DFT results

Q: What does DFT (PBE) give for Al2 Ga1 N3 (space group I4̄m2, No. 119)?
A: The calculated energy band gap is 3.2 eV.
As measured, Al2 Ga1 N3 (alloy, P63mc) has a band gap of 4.87 eV (film, optical transmittance and reflectance).

Q: What does WC give for Al3 Co1 (space group P4/mmm, No. 123) (+1.6% biaxial strain in the (001) plane)?
A: The calculated energy band gap is 0.0 eV.

Task: estimate the r2SCAN0 result for Ge2 N8 Si3 Sn1 (space group Pm, No. 6).
Answer: calculated minimum vertical band gap 4.968 eV

Task: estimate the DFT-LDA result for MnSb2Se4 (space group C2/m) (no spin).
Answer: N(E) within ~0.4 eV of EF 1.123 states/eV per atom

Task: estimate the DFT (PBEsol) result for Al2 As2 Ga1 Sb1 (space group Imm2, No. 44) (remark: doubtful).
Answer: one-third of the trace of the high-frequency dielectric tensor 11.99

Task: estimate the mBJ result for β-Si₃N₄.
Answer: conduction-band effective mass 0.53 m0
Experiment gives Si3N4 (amorphous) an electron mass of 0.5 m_e (film, approximate value).

Q: What does EAM (force field) give for Co3 Fe2 Ni1 (space group P3m1, No. 156)?
A: The C44 is 42.74 GPa.

Task: estimate the DFT (PBE) result for O6 Si2 Sn1 (space group C2, No. 5) (+1% uniaxial strain along [100], other dimensions held).
Answer: ΔE vs. the undeformed cell 0.057 meV/atom and applied uniaxial stress (σ > 0 for tension) 0.519 GPa

Q: What does MACE-MPA-0 (machine-learned potential) give for CrTi2N3 (space group P-3m1)?
A: The K0 is 244 GPa.

Q: What does MS2 give for GePb3C3Sn (space group Pm)?
A: The N(E) within ~0.2 eV of EF is 0.174 states/eV per atom.

Task: estimate the rVV10 result for La1 Nb1 O6 Pb2 (space group Pmm2, No. 25).
Answer: ΔEf -2.4 eV/atom

Task: estimate the PW91 result for Al1 Ga1 N2 (space group I4₁/amd, No. 141) (remark: doubtful: it includes the strain energy of another functional's geometry).
Answer: ΔEf -0.8 eV/atom